Computed values

formula, symmetry, observed, method, result
AlB2-type HfB2, P6/mmm, volume 9.90 Å³/atom (diffraction), PBEsol+SOC, average volume per atom 10 A^3/atom
AsRu2SiY, I4mm, -, MS2, density of electronic states g(E) within roughly 0.2 eV on either side of the Fermi level 0.344 states/eV per atom